[PET-OMat-S (machine-learned potential)] Ti2BTe [R-3m]: softest optical mode frequency at q = 0 (negative if unstable) = 123.3 cm^-1
[r²SCAN] LaYSc2Au4Al4 [C2/m] (remark: without LO-TO splitting): highest-frequency Γ mode without LO–TO splitting = 336 cm^-1
[HSE] tin telluride Sn2Te3 [P-3m1] (remark: doubtful: it includes the strain energy of another functional's geometry): formation energy per atom = -0.17 eV atom⁻¹
[PET-MAD-S 1.6 (machine-learned potential)] In2Ga3SbAs4 [R3m]: K0 = 55 GPa
[r²SCAN] In2AlNSb2 [P3m1]: a = 4.168 Å, lattice parameter c = 10.36 Å, density ρ = 5.481 g cm⁻³, mean NN distance = 2.380 Å
[GGA-PBEsol] Ta2Pd [I4/mcm]: electronic density of states near the Fermi level (within about 0.2 eV) = 0.963 states/eV per atom, Hill-averaged shear modulus GH = 70.22 GPa, isotropic Young's modulus in the Voigt–Reuss–Hill (VRH) scheme = 191.1 GPa, single-crystal elastic constant C11 = 308.4 GPa, single-crystal elastic constant C12 = 232.1 GPa, single-crystal elastic constant C13 = 138.4 GPa
[GGA-PBEsol] barium manganese germanide BaMnGe [P4/nmm], -3% biaxial strain in the (100) plane (remark: doubtful: this method may have relaxed the cell to another structure than the given one): softest optical mode frequency at q = 0 (negative if unstable) = 61.84 cm^-1
[TPSS] HfNbZn6 [P4/mmm]: volume = 15.2 Å³/atom
[rVV10] WTa2S2Se4 [Cm] (remark: without LO-TO splitting): highest-frequency Γ mode without LO–TO splitting = 373 cm^-1
[HSE] LaCoSi [I41md], on the lattice of LaPdSi: calculated energy gap = 0.00 eV
[B3PW91] In2PAs [I-42d]: calculated energy gap = 1.10 eV
[GGA-PBEsol] zirconium niobium nitride ZrNb5N6 [R32]: volume = 10.9 Å³/atom
[SevenNet-l3i5 (machine-learned potential)] lithium silver gallium oxide LiAg2Ga3O6 [C2/m]: Hill-averaged shear modulus GH = 37.94 GPa, isotropic Young's modulus in the Voigt–Reuss–Hill (VRH) scheme = 103.5 GPa, highest Γ-point phonon frequency of the simulation cell = 639.8 cm^-1, Hill-averaged Poisson ratio = 0.364, longitudinal acoustic velocity (polycrystalline average) = 5.433 km s⁻¹, transverse sound velocity vt of the polycrystalline aggregate = 2.515 km s⁻¹
[HSE] lanthanum silver gold silicide La2Ag3AuSi4 [C222], at 4.5 GPa: volume = 18.9 Å³/atom
[HSE06+BSE] YLuO3 [Pnma], +3% biaxial strain in the (001) plane: refractive index at 589 nm including excitonic effects = 2.089
[AM05] SrMgAgSn2 [I-4m2], -3% uniaxial strain along [001]: volume = 25.7 Å³/atom
[GGA-PBEsol] potassium thallium indium chloride K2TlInCl8 [I-4], at 2 GPa: volume = 26.8 Å³/atom
[DFT-LDA] YNaSe2 [P-3m1]: formation energy per atom = -1.71 eV atom⁻¹
[GGA-PBEsol] Li3VO4 [I-42m]: static dielectric constant = 6.7 [measured: Li3VO4 (Pmn21): static permittivity 6.65 (powder, microwave dielectric measurement)]
[GGA-PBEsol] ditin trioxide (Sn2O3) [P2_1/c], -2.25% biaxial strain in the (001) plane: volume = 13.5 Å³/atom
[PET-OMat-S (machine-learned potential)] Sr2PI [P-3m1]: softest optical mode frequency at q = 0 (negative if unstable) = 28.90 cm^-1, direction-averaged lattice contribution to the thermal conductivity at room temperature = 1.007 W/(m·K), phonon thermal conductivity perpendicular to the c-axis at room temperature = 1.188 W/(m·K), lattice thermal conductivity parallel to c (300 K) = 0.644 W/(m·K), isotopically pure lattice thermal conductivity κ_pure at room temperature, averaged over x, y and z = 1.007 W/(m·K)
[GGA-PBEsol] tantalum zinc silicide TaZn2Si [P4/mmm]: volume = 14.3 Å³/atom
[HSE06+D3(BJ)] VMoSe3Te [P3m1], on the lattice of TaMoSe3Te: calculated energy gap = 0.00 eV
[DFT-LDA] GaGeSb [R-3m] (remark: without LO-TO splitting): highest-frequency Γ mode without LO–TO splitting = 257 cm^-1